{"formula": "NaYbS2", "sg": "R-3m, No. 166", "xc": "MS2", "remark": "in its own antiferromagnetic order", "magnetic moment [μ_B/atom]": 0.00, "expt.": "saturation moment per atom 0.4 μB (in a saturating field, in the basal plane, high-field magnetization)"}
{"formula": "A15 Zr3Au", "sg": "Pm-3n", "xc": "r2SCAN meta-GGA", "a-axis length [Å]": 5.506, "expt.": "a = 5.482 Å (A15)"}
{"formula": "elemental silicon", "xc": "HSE06+D3", "polycrystalline shear modulus G [GPa]": 69.9, "isotropic Young's modulus [GPa]": 171, "Poisson's ratio of a randomly oriented polycrystal": 0.220, "second-order elastic constant C11 [GPa]": 173, "second-order elastic constant C12 [GPa]": 66.2, "second-order elastic constant C13 [GPa]": 66.2, "expt.": "shear modulus 64.1 GPa, Young's modulus 160 GPa (roughly), Poisson's ratio 0.28 (diamond cubic, 300 K, (100) orientation), C11 165.64 GPa (diamond, single crystal), C12 63.5 GPa (single crystal, fitted to measured unstressed surface wave velocities, acoustic microscopy SAW velocities), C13 67.4 GPa (single crystal, sample axes, axes 1 and 2 not cube axes, laser ultrasonics group velocity)"}
{"formula": "rutile germanium oxide", "sg": "P42/mnm, No. 136", "xc": "DFT (PBE)", "heat of formation [eV atom⁻¹]": -1.58, "expt.": "formation enthalpy -580.1 kJ/mol (298.15 K)"}
{"formula": "η-Ti4Ni2O", "xc": "BLYP", "bulk elastic modulus [GPa]": 156}
{"formula": "orthorhombic perovskite neodymium scandium oxide", "xc": "PBE0", "volume per atom [Å3/atom]": 12.9, "expt.": "volume 12.91 Å³/atom (diffraction)"}
{"formula": "CsNbB2O6", "sg": "Pmn21", "xc": "DFT (PBEsol)", "volume per atom [Å3/atom]": 14.7, "expt.": "volume 14.58 Å³/atom (diffraction)"}
{"formula": "chalcanthite (CuSO4·5H2O)", "case": "at the r2SCAN+rVV10 geometry", "xc": "r2SCAN0", "calculated energy band gap [eV]": 6.17}
{"formula": "MnAl2O4 spinel", "sg": "Fd-3m", "xc": "r2SCAN+U, Reuss's bound at 300 K", "bulk elastic modulus [GPa]": 193, "expt.": "bulk modulus 200 GPa (single crystal, Brillouin scattering)"}
{"formula": "cuprostibite (dicopper antimonide)", "xc": "DFT (PBE)", "heat of formation [eV atom⁻¹]": 0.02, "expt.": "formation enthalpy -11.7 kJ/mol (298 K)"}
{"formula": "hexagonal YAlO3", "sg": "P63/mmc", "xc": "rev-vdW-DF2", "a-axis length [Å]": 3.460, "cell parameter along the c axis [Å]": 11.438, "expt.": "a = 3.678, c = 10.52 Å (hexagonal)"}
{"formula": "MgCr2O4", "sg": "Cmcm", "xc": "r2SCANh", "volume per atom [Å3/atom]": 9.3, "expt.": "MgCr2O4 (Fd-3m): volume 10.32 Å³/atom (293 K, diffraction)"}
{"formula": "Na2Ta4O11", "sg": "R-3c, No. 167", "case": "single point on the r2SCAN geometry", "xc": "G0W0@r2SCAN", "calculated smallest direct band-gap energy E_g,dir [eV]": 5.49, "expt.": "smallest direct gap 4.5 eV (powder, UV-vis diffuse reflectance)"}
{"formula": "Co2VGa", "sg": "Fm-3m, No. 225", "xc": "r2SCAN0", "magnetic moment [μ_B/atom]": 0.28, "expt.": "saturation moment per atom 0.487 μB (at 4.2 or 5 K)"}
{"formula": "Tl4Ta2S11", "sg": "P-1, No. 2", "case": "at the r2SCAN+rVV10 geometry", "xc": "an optimally tuned hybrid with spin-orbit coupling", "calculated energy band gap [eV]": 2.33}
{"formula": "manganese bismuth telluride", "sg": "R-3m, No. 166", "xc": "HSE06 hybrid DFT", "calculated smallest direct band-gap energy E_g,dir [eV]": 1.42, "expt.": "band gap 0.17 eV (single crystal, 30 K, infrared interband onset)"}